DFT results

Experimentally, unstrained LiCl (Fm-3m) has a band gap of 9.4 eV.
Task: estimate the GW (G0W0 from LDA) result for rock salt LiCl (Fm-3m, no. 225) (+3.6% (001) biaxial strain).
Answer: calculated band gap 8.85 eV

Experiment gives CaCO3 (R-3c) a shear modulus of 32 GPa (calcite, isotropic polycrystal average), a Young's modulus of 88.3 GPa (polycrystal, 298 K, pressed powder compact, extrapolated to zero porosity, four-point beam flexure), a C11 of 137.4 GPa (calcite, single crystal, 298 K), a C12 of 53.9 GPa (calcite), a C13 of 53.4 GPa (calcite, single crystal, 298 K) and a C33 of 83.1 GPa (calcite, single crystal, 298 K).
Task: estimate the GGA-PBEsol result for calcite CaCO3.
Answer: shear modulus (Hill average) 32.59 GPa, Young's modulus (Hill average) 86.24 GPa, elastic constant C11 156.8 GPa, elastic constant C12 64.80 GPa, elastic constant C13 59.79 GPa and elastic constant C33 85.89 GPa

Q: What does PET-OMat-S+D3(BJ) (machine-learned potential) give for Mg3PbSe4 (P-43m)?
A: The volume is 29.0 Å³ per atom.

Task: estimate the GGA-PBEsol result for vacancy-ordered double perovskite Cs2HfI6.
Answer: calculated band gap 2.01 eV

Task: estimate the GGA-PBEsol result for Mg1 Mo1 N2 (P63/mmc, no. 194) (under 4 GPa pressure).
Answer: change in volume -1.465 %

Task: estimate the GGA-PBE result for Cd1 Pd1 (P-6m2, no. 187).
Answer: calculated band gap 0.00 eV

Task: estimate the DFT-LDA result for Al2 Ru1 Ti1 (F-43m, no. 216).
Answer: hole mass (harmonic mean over directions) 0.603 m_e

When Ga2O3 (R-3c) is measured, the Young's modulus is 283.4 GPa (film, (0001) face, nanoindentation). When Ga2O3 (β, C2/m) is measured, the shear modulus is 88 GPa (298 K, Voigt average of measured single-crystal stiffnesses).
Q: What does GGA-PBEsol give for corundum-type Ga2O3?
A: The hole mass (harmonic mean over directions) is 1.374 m_e, the shear modulus (Hill average) is 94.91 GPa, the Young's modulus (Hill average) is 248.8 GPa, the elastic constant C11 is 383.2 GPa and the elastic constant C12 is 175.9 GPa.

Q: What does r²SCAN give for CaGaC (P4/nmm)?
A: The volume is 17.5 Å³ per atom.

In the lab, unstrained Al3 Sc1 (L1_2, Pm-3m) shows a Poisson's ratio of 0.22 (298 K).
Task: estimate the PW91 result for Al3 Sc1 (Pm-3m, no. 221) (in the unit cell of RhAl3).
Answer: Poisson's ratio (Hill average) 0.219, longitudinal speed of sound in a polycrystal 9.312 km/s, transverse speed of sound in a polycrystal 5.584 km/s and elastic Debye temperature 752.0 K

When unstrained LaAl2Ge2 (P-3m1) is measured, the volume is 22.43 Å³/atom (diffraction).
Task: estimate the r²SCAN result for LaAl2Ge2 (P-3m1) (-2% uniaxial strain along [0001]).
Answer: volume 22.4 Å³ per atom

Q: What does MACE-MPA-0 (machine-learned potential) give for Ga3 N2 P1 (I-4m2, no. 119)?
A: The formation energy is -0.29 eV per atom.

In the lab, unstrained GaAs (F-43m) shows a volume of 22.59 Å³/atom (diffraction).
Q: What does GFN1-xTB (tight binding) give for zinc blende GaAs (F-43m, no. 216) (+1.5% (001) biaxial strain)?
A: The volume is 24.4 Å³ per atom.

Q: What does GGA-PBE give for hexagonal La2O2S (+2.4% (0001) biaxial strain)?
A: The hole mass (harmonic mean over directions) is 1.999 m_e.

Task: estimate the GGA-PBEsol result for Al6 Ta1 V1 (Cmmm, no. 65).
Answer: density 5.424 g/cm³, mean distance to the nearest neighbour 2.667 Å, lattice constant a 5.361 Å, lattice constant b 8.390 Å, lattice constant c 5.361 Å and mean distance from V to its 12 nearest neighbours 2.774 Å

Experiment gives Li (phase not stated) at ambient pressure an electron–phonon coupling constant of 0.25 (point-contact (transport-like) lambda, free-electron model, point-contact spectroscopy).
Task: estimate the GGA-PBEsol result for bcc Li (under 0.5 GPa pressure).
Answer: electron-phonon coupling constant λ 0.488 and electrons' mean free path at 300 K 11.30 nm

Task: estimate the PET-OMat-S+D3(BJ) (machine-learned potential) result for zinc blende ZnSe (+1% (001) biaxial strain).
Answer: energy relative to the unstrained cell 1.023 meV/atom and mean in-plane stress, positive in tension 0.724 GPa

Task: estimate the GGA-PBEsol result for Mo3Ag (Pm-3m).
Answer: bulk modulus 245 GPa

Task: estimate the r²SCAN result for Au2 Y1 (I4/mmm, no. 139) (in the unit cell of ScAu2).
Answer: density of states within about 0.2 eV of the Fermi level 0.310 states/eV per atom and mean Fermi velocity 7.188 10⁵ m/s

Task: estimate the PET-OMat-S (machine-learned potential) result for Mo3 Ti1 (Pm-3n, no. 223) (remark: without LO-TO splitting).
Answer: highest zone-center phonon frequency 265 cm⁻¹

Experimentally, BeTe (sphalerite, F-43m) at ambient pressure has a = 5.626 Å (298 K). Experimentally, BeTe (zincblende, F-43m) at ambient pressure has a density of 5.09 g/cm³ (calculated (X-ray) density).
Q: What does GGA-PBEsol give for zinc blende BeTe (under 0.5 GPa pressure)?
A: The lattice constant a is 5.597 Å, the density is 5.175 g/cm³, the mean distance to the nearest neighbour is 2.424 Å, the shortest distance from Te to its first shell of neighbours is 2.424 Å, the longest distance from Te to its first shell of neighbours is 2.424 Å and the change in volume is -0.805 %.

Q: What does PET-OMAD-S (machine-learned potential) give for antifluorite Rb2S (Fm-3m, no. 225)?
A: The bulk modulus is 19 GPa.

Q: What does rVV10 give for S2 Tl1 Y1 (R-3m, no. 166)?
A: The volume is 26.5 Å³ per atom.

Q: What does GGA-PBEsol give for H1 I1 K2 (P4/mmm, no. 123)?
A: The bulk modulus is 12 GPa.

As measured, SiC (P63mc) has a band gap of 3.3 eV (2H, 298 K, indirect, approximate).
Task: estimate the GW (G0W0 from LDA) result for wurtzite SiC (input structure: wurtzite (B4)).
Answer: calculated band gap 3.19 eV

Q: What does PBEsol on HSE06 bands with spin–orbit coupling give for S1 Te1 Zn2 (P3m1, no. 156) (+3% (0001) biaxial strain)?
A: The electron mobility at 300 K (mean over directions) is 368.7 cm²/(V s), the electron mobility at 300 K (in the strained plane, on average) is 345.5 cm²/(V s), the electron mobility at 300 K (normal to the strained plane) is 415.0 cm²/(V s), the hole mobility at 300 K (mean over directions) is 119.2 cm²/(V s), the hole mobility at 300 K (in the strained plane, on average) is 164.1 cm²/(V s) and the hole mobility at 300 K (normal to the strained plane) is 29.34 cm²/(V s).

Q: What does GGA-PBEsol give for In2 Zn1 (Fm-3m, no. 225) (remark: without LO-TO splitting)?
A: The highest zone-center phonon frequency is 138 cm⁻¹.

Q: What does DFT-LDA give for B2 N1 P1 (Amm2, no. 38) (-1.5% axial strain in the [100] direction)?
A: The energy relative to the unstrained cell is 3.615 meV/atom and the uniaxial stress, positive in tension is -7.317 GPa.

Measurements on GaP (F-43m) find a shear modulus of 56.5 GPa, a Young's modulus of 140 GPa, a C11 of 141.2 GPa (zincblende, single crystal, 300 K, n-type, 1-8e16 cm-3), a C12 of 63 GPa (cubic, single crystal, 298 K) and a C44 of 70.5 GPa (cubic, single crystal).
Task: estimate the PET-OMAD-S (machine-learned potential) result for cubic GaP.
Answer: shear modulus (Hill average) 44.99 GPa, Young's modulus (Hill average) 113.3 GPa, elastic constant C11 118.9 GPa, elastic constant C12 58.17 GPa, elastic constant C44 58.54 GPa and highest zone-centre vibration of the computed cell 355.0 cm⁻¹

Q: What does WC give for perovskite CsCaF3 (under 2 GPa pressure)?
A: The volume is 17.5 Å³ per atom.

Task: estimate the GGA-PBEsol result for Al1 C1 Nb1 W1 (P-6m2, no. 187).
Answer: bulk modulus 206 GPa

When unstrained NbB2 (AlB2 type, P6/mmm) is measured, a = 3.086, c = 3.306 Å (X-ray diffraction). When unstrained NbB2 (ε, hexagonal, P6/mmm) is measured, the density is 7 g/cm³ (theoretical density).
Q: What does GGA-PBEsol give for hexagonal NbB2 (+1% axial strain in the [0001] direction)?
A: The lattice constant a is 3.087 Å, the lattice constant c is 3.324 Å, the density is 6.933 g/cm³, the mean distance to the nearest neighbour is 2.000 Å, the shortest distance from Nb to its first shell of neighbours is 2.437 Å and the longest distance from Nb to its first shell of neighbours is 2.437 Å.